DFT results

Formula, Space group, Case, Method, Remark, Result, measured
Mg-In compound Mg5In, No. 189, "(10-10) surface, slab thickness = 14.4 Å", GGA-PBEsol, -, surface energy σ 0.80 J/m^2, -
GeO4Sn, No. 109, "(110) surface, slab thickness = 4.7 Å", MACE-MPA-0+D3(BJ) (machine-learned potential), -, surface energy σ 1.18 J/m^2, -
Ge2Sb4SeTe7, No. 8, -, GLLB-SC, doubtful, CBM effective mass 0.21 m0, -
Zn2InAl3O8 (zinc indium aluminum oxide), No. 8, "Li_Zn (site 2 of 2), substitution level 1/4", GGA-PBE, -, substitutional energy 0.55 eV, -
InGaAlN3 (indium gallium aluminum nitride), No. 8, "(010) surface, slab thickness = 6.5 Å", GGA-PBE, doubtful: it includes the strain energy of another functional's geometry, surface energy σ 1.65 J/m^2, -
HgMg3S2Se2, P3m1, "(11-20) surface, 4.1 Å film", r²SCAN, -, ionisation energy 6.31 eV, -
MgCdCl4 (magnesium cadmium chloride), No. 12, -, PBE+D3(BJ), -, average interlayer distance d 5.820 Å, -
Cd4S3Se2Zn, No. 44, -, PET-OMAD-S (machine-learned potential), without LO-TO splitting, highest optical phonon frequency at Γ 305 cm⁻¹, -
Mn-Ir compound Mn3Ir, -, "slab cut parallel to the (0001) plane, ~8 Å thick", vdW-DF-cx, -, D(E) averaged from about 0.2 eV below to about 0.2 eV above EF 1.187 states/eV per atom, -
MnFeNi, P3m1, "(11-20) surface, 4.9 Å film", GGA-PBEsol, doubtful, surface energy σ 3.24 J/m^2, -
InGaSe2 (indium gallium selenide), No. 31, "2D slab, 2-layer-thick film", PBE+D3(BJ), -, conduction band minimum below the vacuum level 4.38 eV, -
Ti-Ta-Ag-Al compound TiTaAgAl3, No. 38, "(010) surface, slab thickness = 4.0 Å", GGA-PBE, -, D(E) averaged from about 0.2 eV below to about 0.2 eV above EF 1.100 states/eV per atom, -
GaSe, P-6m2, "sheet, 3 layers", PBE+D3(BJ), -, ionisation energy 5.28 eV, GaSe (P-6m2): ionisation energy = 5.4 eV (ultraviolet photoemission in ultrahigh vacuum)
Cl2N2TiZr, No. 10, "2D slab, 2-layer-thick film", DFT-LDA, -, conduction band minimum below the vacuum level 5.94 eV, -
ScCl3 (scandium chloride), No. 148, "neutral V_Sc, (0001) biaxial strain ε = +1.5%, 32-atom cell, Cl-rich limit", r2SCAN+rVV10, doubtful: it includes the strain energy of another functional's geometry, formation energy 2.31 eV, -
Sc2InAlO6 (scandium indium aluminum oxide), No. 146, "neutral V_Sc (site 1 of 2), supercell of 40 atoms", DFT-LDA, -, cell spin magnetic moment 3 μB; highest spin magnetic moment among all atomic sites 0.532 μB, -
half-Heusler BiCuMg, -, "(110) surface, slab thickness = 4.5 Å", GGA-PBEsol, -, surface energy σ 0.70 J/m^2, -
AsIn3P2, No. 156, "(11-20) surface, slab thickness = 4.3 Å", r2SCAN+D3(BJ), -, conduction band minimum below the vacuum level 3.49 eV, -
hexagonal close-packed Al, -, "(11-20) surface, slab thickness = 7.1 Å", PET-OMat-S (machine-learned potential), -, surface energy σ 0.90 J/m^2, "Al (Fm-3m): mean surface energy = 1.14 J/m² (at 23-32% of melting temperature, possibly oxidized surface, void annealing)"
SnPt2Se6, P-3m1, "P substituting for Se (site 1 of 3), 1 in 24", GGA-PBE, -, D(E) averaged from about 0.4 eV below to about 0.4 eV above EF 0.160 states/eV per atom, -
S3Sc4Se3, -, "Pb_Sc (next to 4 S and 2 Se) in a sheet, substitution level 1/8", RPBE, doubtful, cell spin magnetic moment 0.111 μB; highest spin magnetic moment among all atomic sites 0.018 μB, -
MgZnO2 (magnesium zinc oxide), No. 40, "(100) surface, slab thickness = 4.9 Å", rigid-ion Morse (force field), -, surface energy σ 1.34 J/m^2, -
Al4PSb3, No. 215, -, GGA-PBEsol, doubtful: it includes the strain energy of another functional's geometry, formation enthalpy -0.19 eV per atom, -
Al3AsB2GaP5, No. 8, -, GGA-PBE, -, CBM effective mass 0.31 m0, -